Simulation summary

* AgCa2Si [Imma, #74]: r²SCAN average volume per atom 25.1 A^3/atom
* Cu2TlS2 [I4/mmm, #139]: PBE average volume per atom 19.8 A^3/atom; vs experiment: volume 19.09 Å³/atom (diffraction)
* NiTbSb2 [P4/nmm, #129]: r²SCAN average volume per atom 22.3 A^3/atom
* HfZrReCu [F-43m]: r²SCAN+rVV10 average volume per atom 17.2 A^3/atom
* CuBS2 [Pna21]: r²SCAN average volume per atom 14.1 A^3/atom
* AlIrBa [P4/nmm, #129], no spin: r²SCAN average volume per atom 26.1 A^3/atom
* Ca2TiS4 [Cmmm]: PBEsol average volume per atom 23.2 A^3/atom
* Mg2Zr [P4/nmm]: r²SCAN average volume per atom 22.6 A^3/atom
* Ta12Ge16Si8H [P1, #1], no spin: r²SCAN average volume per atom 15.2 A^3/atom
* Th2COSe [P3m1, #156]: r²SCAN+rVV10 average volume per atom 20.5 A^3/atom
* ZrTlTe2 [R-3m, #166]: r²SCAN+rVV10 average volume per atom 30.1 A^3/atom
* ThZn2Si4O12 [P4/nbm, #125]: r²SCAN average volume per atom 11.4 A^3/atom
* Ce4Li2N4S3 [I4/mmm, #139]: r²SCAN+rVV10 average volume per atom 16.8 A^3/atom
* Be3Al2Si6O18 (beryllium aluminum silicate) [P6/mcc, #192]: r²SCAN average volume per atom 11.7 A^3/atom; vs experiment: volume 11.64 Å³/atom (diffraction)
* AuNi4Gd [F-43m, #216]: r²SCAN average volume per atom 14.0 A^3/atom
* GaPd2La [Pnma, #62]: r²SCAN average volume per atom 19.9 A^3/atom
* RbAlMo2O8 (rubidium aluminum molybdate) [C2/m, #12]: r²SCAN average volume per atom 17.0 A^3/atom
* AlAsO4 (aluminum arsenate) [R32, #155]: r²SCAN average volume per atom 17.4 A^3/atom; vs experiment: AlAsO4 (P3121): volume 13.63 Å³/atom (293 K, diffraction)
* Cu13Y2Sr2 [R-3m, #166]: PBE average volume per atom 20.2 A^3/atom
* GdOF [R-3m]: r²SCAN average volume per atom 13.8 A^3/atom
* Th3HgCa2N4 [R-3m, #166]: r²SCAN average volume per atom 19.3 A^3/atom
* Al4ThLa [P6/mmm, #191]: r²SCAN average volume per atom 24.5 A^3/atom
* KHf2Se4 [P2/m]: PBE average volume per atom 28.8 A^3/atom
* Y2ScO3Br3 [C2/m]: r²SCAN average volume per atom 20.5 A^3/atom
* IrBaLi [P63/mmc, #194]: PBE average volume per atom 23.8 A^3/atom
* MgAl2GeAs4 [I-4]: r²SCAN average volume per atom 23.7 A^3/atom
* Cs2ThAs2O8 [I41/amd, #141]: r²SCAN average volume per atom 19.4 A^3/atom; vs experiment: volume 19.19 Å³/atom (293 K, diffraction)
* Ni2BaGe2 [I4/mmm, #139]: r²SCAN average volume per atom 20.3 A^3/atom
* Th2CeO6 [P-3m1, #164]: PBEsol average volume per atom 13.9 A^3/atom
* ordered Cs0.25Rb0.75F [Pm-3m, #221]: r²SCAN average volume per atom 23.7 A^3/atom
* Th4LiSb2Te3 [R-3m, #166]: r²SCAN+rVV10 average volume per atom 31.1 A^3/atom
* Ni2La2I [P-6m2, #187]: r²SCAN average volume per atom 26.1 A^3/atom